{"formula": "tetragonal GaBe₂Ti₂(100) slab", "sg": "P4/mbm, No. 127", "xc": "r2SCAN meta-GGA", "vacuum work function [eV]": 3.56}
{"formula": "Dion–Jacobson perovskite Nb₃Sr₂RbO₁₀", "xc": "r2SCAN meta-GGA", "magnetic moment per atom [μB per atom]": 0.00}
{"formula": "palmierite-type Ba₃P₂O₈", "xc": "r2SCAN meta-GGA", "volume [Å^3/atom]": 14.7, "measured": "volume = 14.54 Å³/atom (diffraction)"}
{"formula": "orthorhombic Zr₂CaN₃", "sg": "Pnma, No. 62", "xc": "r2SCAN meta-GGA", "E_form [eV/atom]": -1.78}
{"formula": "Ru3Rh4", "sg": "I4/mmm", "xc": "r2SCAN meta-GGA", "E_form [eV/atom]": 0.02}
{"formula": "monoclinic V₂NiO₆", "sg": "C2/c, No. 15", "xc": "r²SCAN+U+rVV10", "volume [Å^3/atom]": 12.9, "measured": "V2NiO6 (P-1): volume = 10.88 Å³/atom (diffraction)"}
{"formula": "monoclinic Ba₂Sb₂O₅(100) slab", "sg": "P2₁/m, No. 11", "xc": "r2SCAN meta-GGA", "IP [eV]": 5.25}
{"formula": "rhombohedral TaLiTeO₆(101̄1) slab", "sg": "R3, No. 146", "xc": "GGA-PBEsol", "remark": "may be polar", "surface energy σ [J m⁻²]": 1.42}
{"formula": "rhombohedral Sc₃C", "sg": "R3̄m, No. 166", "xc": "r2SCAN meta-GGA", "mass density [g cm⁻³]": 3.05, "decomposition energy (negative if stable) [meV/atom]": 78, "cohesive energy (E_coh) [eV/atom]": 5.28, "density of states at the Fermi level [per eV per atom]": 0.72}
{"formula": "orthorhombic Be₂AsN₃", "sg": "Cmc2₁, No. 36", "xc": "r2SCAN meta-GGA", "remark": "no self-trapped carrier was found", "hole self-trapping energy [eV]": 0.00}
{"formula": "rhombohedral BaSeF₆", "sg": "R3̄m, No. 166", "xc": "r2SCAN meta-GGA", "volume [Å^3/atom]": 14.9}
{"formula": "rhombohedral InBi₃Te₆", "sg": "R3m, No. 160", "xc": "HSE06 hybrid DFT", "calculated energy gap [eV]": 0.49}
{"formula": "Mn2Fe(PO4)3", "sg": "Pm", "xc": "r²SCAN+U", "largest local moment [Bohr magnetons]": 3.98, "magnetization [T]": 0.03, "magnetic energy difference ΔE = E_other − EFM (lowest-energy other order) [meV per magnetic atom]": -24}
{"formula": "parkerite-type Bi₂Rh₃S₂", "xc": "r²SCAN+rVV10", "mass density [g cm⁻³]": 9.58, "decomposition energy (negative if stable) [meV/atom]": 23, "cohesive energy (E_coh) [eV/atom]": 4.53, "density of states at the Fermi level [per eV per atom]": 0.42}
{"formula": "orthorhombic TcVHf(100) slab", "sg": "Imma, No. 74", "xc": "r2SCAN meta-GGA", "surface energy σ [J m⁻²]": 2.92}
{"formula": "orthorhombic NaKSe", "sg": "Pnma, No. 62", "xc": "r²SCAN+rVV10", "mass density [g cm⁻³]": 2.85, "decomposition energy (negative if stable) [meV/atom]": -44, "cohesive energy (E_coh) [eV/atom]": 2.90}
{"formula": "orthorhombic Zr₂₃MnN₁₂", "sg": "Pmm2, No. 25", "case": "no spin", "xc": "r2SCAN meta-GGA", "mass density [g cm⁻³]": 6.76, "cohesive energy (E_coh) [eV/atom]": 6.61, "density of states at the Fermi level [per eV per atom]": 0.424}
{"formula": "La3Cd", "sg": "Pm-3m", "xc": "r2SCAN meta-GGA", "mass density [g cm⁻³]": 6.75, "cohesive energy (E_coh) [eV/atom]": 3.37, "density of states at the Fermi level [per eV per atom]": 1.17}
{"formula": "orthorhombic CoVNb", "sg": "Amm2, No. 38", "xc": "r2SCAN meta-GGA", "K0 [GPa]": 195}
{"formula": "orthorhombic V₃BaO₆(110) slab", "sg": "Immm, No. 71", "xc": "r2SCAN meta-GGA", "remark": "on (110), next to Ba, O and V", "H₂ dissociation barrier relative to the adsorbed molecule at the r2SCAN level [eV]": 0.77, "energy barrier for dissociating gaseous H₂ on the surface (r²SCAN) [eV]": 0.683, "r²SCAN transition state energy for dissociative chemisorption of H₂ [eV]": 0.68}
{"formula": "BaCdOTe", "sg": "P63mc", "xc": "HSE06+D3", "magnetic moment per atom [μB per atom]": 0.00}
{"formula": "HgAl2Se2", "sg": "R-3m", "xc": "HSE06 hybrid DFT", "calculated smallest direct gap [eV]": 1.83, "calculated SOC-corrected band gap [eV]": 1.76}
{"formula": "Mg2In5", "sg": "C2/c", "xc": "r2SCAN meta-GGA", "mass density [g cm⁻³]": 6.04, "decomposition energy (negative if stable) [meV/atom]": 47, "cohesive energy (E_coh) [eV/atom]": 2.25, "density of states at the Fermi level [per eV per atom]": 0.45}
{"formula": "Hg₂Sb₂O₇ pyrochlore(210) slab", "xc": "r²SCAN+rVV10", "remark": "may be polar", "surface energy σ [J m⁻²]": 1.76}
{"formula": "rhombohedral ZrAg₂TeO₆", "sg": "R3̄, No. 148", "xc": "r2SCAN meta-GGA", "volume [Å^3/atom]": 12.3}
{"formula": "monoclinic B₄C", "sg": "Cm, No. 8", "case": "palladium interstitial", "xc": "the study of a defect (r²SCAN, against HSE06's band edges)", "defect formation energy E_f (EF at midgap, most favorable chemical potentials) [eV]": 6.15, "interstitial formation energy at mid-gap (elemental reference) [eV]": 5.81}
{"formula": "B2 InRh", "xc": "r2SCAN meta-GGA", "volume [Å^3/atom]": 16.4, "measured": "volume = 16.32 Å³/atom (diffraction)"}
{"formula": "Mg2SnGeN4", "sg": "Pmn21", "case": "interstitial K", "xc": "a hydrogen-like model (on r²SCAN's band mass)", "remark": "a hydrogen-like estimate", "donor level below the CBM [eV]": 0.03, "energy separation between the deepest defect level and the nearest band edge [eV]": 0.03}
{"formula": "BaBi2", "sg": "P21/m", "xc": "r²SCAN+rVV10", "K0 [GPa]": 32}
{"formula": "tetragonal SnHfSe(001) slab", "sg": "P4/nmm, No. 129", "case": "slab: large", "xc": "r2SCAN meta-GGA", "H adsorption energy (r2SCAN) [eV]": 0.08}
{"formula": "Y3GeN2", "sg": "C2/m", "case": "(11-1) surface", "xc": "r2SCAN meta-GGA", "vacuum work function [eV]": 3.03}
{"formula": "HfFe4Ge2", "sg": "P42/mnm", "xc": "r2SCAN meta-GGA", "volume [Å^3/atom]": 13.9}